First-principles data

Within PBEsol, GaInO3 in #161 (+3% biaxial strain in the (0001) plane, other dimensions held) (remark: without LO-TO splitting) is found to have a highest-frequency Γ mode without LO–TO splitting of 572 cm⁻¹.
Within EAM (force field), γ-CuTi in #129 (at 1.5 GPa) (remark: without LO-TO splitting) is found to have a highest-frequency Γ mode without LO–TO splitting of 274 cm⁻¹.
SiGe in #51 (-1.2% biaxial strain in the (100) plane) was studied in PET-MAD-S 1.6 (machine-learned potential) (remark: without LO-TO splitting), where its highest-frequency Γ mode without LO–TO splitting equals 488 cm⁻¹. Measurements on Si0.5Ge0.5 (diamond-type random alloy, Fd-3m) find a highest zone-centre phonon of 490 cm⁻¹ (film, 300 K, Raman scattering).
Within r2SCAN, alpha-Zr2N2S (+2.4% biaxial strain in the (11-20) plane) (remark: without LO-TO splitting) is found to have a highest-frequency Γ mode without LO–TO splitting of 576 cm⁻¹.